Formula; Space group; Method; Volume [Å³/atom]; experiment
C3TaZr2; Immm; PBE; 12.3; -
AlGe2TaO6; R3; r2SCAN; 14.6; -
Al(SO4)(OH); C2/c; PBE; 10.3; -
Ag4Na; P21/m; r2SCAN; 21.4; -
O3PRb; Cmc21; HSE06; 18.3; O3PRb (P21/c): volume 16.50 Å³/atom (diffraction)
La4Mg2NiAl3; Immm; r2SCAN; 27.1; -
O2P; Cmc21; r²SCAN+rVV10; 12.8; -
Br2Cl8Pd5; P-1; r²SCAN+rVV10; 22.6; -
Cl6TcV; P31m; r²SCAN+U; 26.0; -
Y3Os8B6; Fmmm; r2SCAN; 13.6; -
HCl; Cmc21; r²SCAN+rVV10; 18.0; volume 19.77 Å³/atom (diffraction)
α-Si3Ta5; -; r2SCAN; 15.8; volume 15.76 Å³/atom (diffraction)
Na2CuN; Pnma; HSE06; 15.2; -
CrF6Ti; P-1; r²SCAN+U; 12.5; -
ScTa3S6; P6322; r2SCAN; 18.8; -
YCuMgSeS2; Cmcm; HSE06; 19.6; -